Simulation summary

- La2PdCuSb4 [P-4m2, tetragonal]: DFT (PBEsol) ΔEf -0.84 eV atom⁻¹
- PbTiO3 [R3m]: DFT (PBE) ΔEf -2.27 eV atom⁻¹ [observed: PbTiO3 (macedonite, P4mm): formation enthalpy -1198.7 kJ/mol, or -2.4847 eV/atom (298.15 K)]
- Mn2CuCdSb2 [R3m, rhombohedral]: DFT (PBEsol) ΔEf 0.32 eV atom⁻¹
- LiAgCO3 [Cc, monoclinic]: PBE+D3(BJ) (remark: doubtful: it includes the strain energy of another functional's geometry) ΔEf -1.34 eV atom⁻¹
- WMoSe2Te2 [P-6m2, hexagonal]: revPBE (remark: doubtful: it includes the strain energy of another functional's geometry) ΔEf -0.27 eV atom⁻¹
- Y3AlN4 [P3m1, trigonal]: WC (remark: doubtful: it includes the strain energy of another functional's geometry) ΔEf -1.67 eV atom⁻¹
- HfTiSi4 [F222]: SCAN (remark: doubtful: it includes the strain energy of another functional's geometry) ΔEf -0.47 eV atom⁻¹
- NaGaS2 [P-6m2, hexagonal]: PBE+D3(BJ) ΔEf -0.28 eV atom⁻¹
- In6PAs2Sb3 [Cm, monoclinic]: DFT (PBE) ΔEf 0.00 eV atom⁻¹
- AgAuTe [Fddd, orthorhombic]: PBE+D3(BJ) ΔEf 0.08 eV atom⁻¹
- beta-quartz germanium dioxide: DFT-LDA ΔEf -1.76 eV atom⁻¹ [observed: GeO2 (P3121): formation enthalpy -550 kJ/mol, or -1.9 eV/atom (298 K, thermochemical tables)]
- W3Mo [R-3m, rhombohedral]: DFT (PBEsol) ΔEf 0.00 eV atom⁻¹
- VMoCl6 [P-31m, trigonal]: RPBE (remark: doubtful: it includes the strain energy of another functional's geometry) ΔEf -1.00 eV atom⁻¹
- TaTi2C2N [P-3m1]: PET-OMAD-S (machine-learned potential) ΔEf -1.25 eV atom⁻¹
- LiGaS2 (lithium thiogallate) [P21, monoclinic]: DFT (PBE) (remark: doubtful: it includes the strain energy of another functional's geometry) ΔEf -0.98 eV atom⁻¹
- Zr2V2WRe [C2/m, monoclinic]: PET-OMAD-S (machine-learned potential) ΔEf -0.21 eV atom⁻¹